| Compound | Symmetry | experiment | Theory | Result |
|---|---|---|---|---|
| Y5Cu4In | P4/mmm | - | r²SCAN | minimum yttrium–copper bond distance d_min 3.00 Å; minimum yttrium–indium bond distance d_min 3.27 Å |
| Ca2LaPd | Pnma, No. 62 | - | r²SCAN | ωp 1.70 eV; root mean square (RMS) electron velocity on the Fermi surface 1.90 ×10⁵ m/s; ρλ 35.9 ×10⁻¹⁶ Ω m²; lowest plasma frequency ωp 1.64 eV; largest principal plasma frequency 1.75 eV; best-axis ρλ 32.5 ×10⁻¹⁶ Ω m² |
| B1 ThSb | - | bulk modulus 84 GPa (high-pressure X-ray diffraction) | r2SCAN+rVV10 | G-modulus 34.8 GPa; Young's modulus E 92.1 GPa; transverse contraction ratio 0.32; calculated density 9.18 g cm⁻³; incompressibility K 86.9 GPa; elastic anisotropy index Aᵁ 6.2 |
| W3Rh5 | Amm2, No. 38 | - | r²SCAN | average net Bader charge per W atom 0.81 e; average net Bader charge per Rh atom -0.49 e |